Calculated properties

compound; symmetry; experimental value; theory; result
V3Ge2C2 (0001); R-3m; -; the study of adsorption in HSE06 (starting from r²SCAN's structures); adsorption energy of CO by HSE06 -0.09 eV
ZrTe2; Pnma; ZrTe2 (P-3m1): formation enthalpy = -294.1 kJ/mol (powder, 298.15 K, fluorine combustion calorimetry); DFT-r2SCAN; energy of formation -0.96 eV per atom